First-principles data

GGA-PBEsol run on GaInN4ScY (P2/m), +0.8% strain applied along the [100] axis finished: atomic volume = 12.1 Å^3/atom
PET-OMAD-S (machine-learned potential) run on HfSi4TiZr2 (Pm), -3% equibiaxial strain in (001) finished: atomic volume = 15.8 Å^3/atom
PET-MAD-S 1.6+D3(BJ) (machine-learned potential) run on ferroelectric lithium metatantalate (R3c) finished: atomic volume = 10.3 Å^3/atom; vs expt.: volume 10.56 Å³/atom (diffraction)
SevenNet-0 (machine-learned potential) run on Al2LaO6Y (I-42m), -1.2% strain applied along the [110] axis finished: atomic volume = 10.7 Å^3/atom